Crystal & Space group & System & experimental value & Theory & Result \\
\hline
LaNdBi$_{2}$ & R$\bar{3}$m & (0001) in-plane biaxial strain of +3% & - & PBE & density of states N(E) averaged over approximately E$_{F}$ ± 0.2 eV 1.540 states/eV per atom; average Fermi velocity 1.142 10⁵ m/s; near-E$_{F}$ spin polarization 83.59 %; maximum local spin moment 3.127 μB; E$_{strained}$ − E$_{unstrained}$ 14.12 meV atom⁻¹; average in-plane stress (σ$_{xx}$ + σ$_{yy}$)/2 (tensile > 0) 1.430 GPa \\
MnFeGe & P6$_{3}$/mmc & biaxially strained by +1% in the (0001) plane, cell otherwise fixed & - & LAK & density of states N(E) averaged over approximately E$_{F}$ ± 0.2 eV 0.915 states/eV per atom; near-E$_{F}$ spin polarization -67.75 %; maximum local spin moment 3.400 μB \\
HfTiC$_{2}$ & C2/m & (100) in-plane biaxial strain of +2.4% & - & r2SCAN & density of states N(E) averaged over approximately E$_{F}$ ± 0.2 eV 0.131 states/eV per atom; average in-plane stress (σ$_{xx}$ + σ$_{yy}$)/2 (tensile > 0) 12.23 GPa \\
InGaAs$_{2}$ & R$\bar{3}$m & - & - & TPSS & density of states N(E) averaged over approximately E$_{F}$ ± 0.2 eV 0.574 states/eV per atom; average Fermi velocity 7.458 10⁵ m/s \\
rock salt TaC & - & -1.5% [001] uniaxial strain & - & revPBE & density of states N(E) averaged over approximately E$_{F}$ ± 0.2 eV 0.322 states/eV per atom; average Fermi velocity 9.408 10⁵ m/s; E$_{strained}$ − E$_{unstrained}$ 6.174 meV atom⁻¹; uniaxial stress σ (positive in tension) -11.39 GPa \\
Mo & Im-3m & - & plasma energy 7.2 eV (295 K, Drude fit); Mo (Im-3m): product of resistivity and mean free path 7.7 10⁻¹⁶ Ω m² (film, 295 K, by Fuchs' model, Fuchs-Sondheimer fit of resistivity against thickness) & PBE & density of states N(E) averaged over approximately E$_{F}$ ± 0.2 eV 0.615 states/eV per atom; average Fermi velocity 8.055 10⁵ m/s; polarization-averaged intraband plasma energy 8.820 eV; product of resistivity and electron mean free path, averaged over directions 5.872 10⁻¹⁶ Ω m² \\
Ni$_{3}$Ir & Pmm2 & in the unit cell of Ru$_{3}$Ir & - & AM05 & density of states N(E) averaged over approximately E$_{F}$ ± 0.2 eV 1.948 states/eV per atom; average Fermi velocity 1.664 10⁵ m/s; near-E$_{F}$ spin polarization -55.28 %; maximum local spin moment 0.806 μB \\
NbTiN$_{2}$ & R3m & in the unit cell of HfTiN$_{2}$ & Ti0.5Nb0.5N (alloy, Fm-3m): plasma energy 8.67 eV (film, ellipsometry) & PBEsol & density of states N(E) averaged over approximately E$_{F}$ ± 0.2 eV 0.589 states/eV per atom; average Fermi velocity 3.866 10⁵ m/s; polarization-averaged intraband plasma energy 4.680 eV; in-plane Drude plasma frequency 4.734 eV; product of resistivity and electron mean free path, averaged over directions 9.882 10⁻¹⁶ Ω m²; (ρλ)_ab 9.378 10⁻¹⁶ Ω m² \\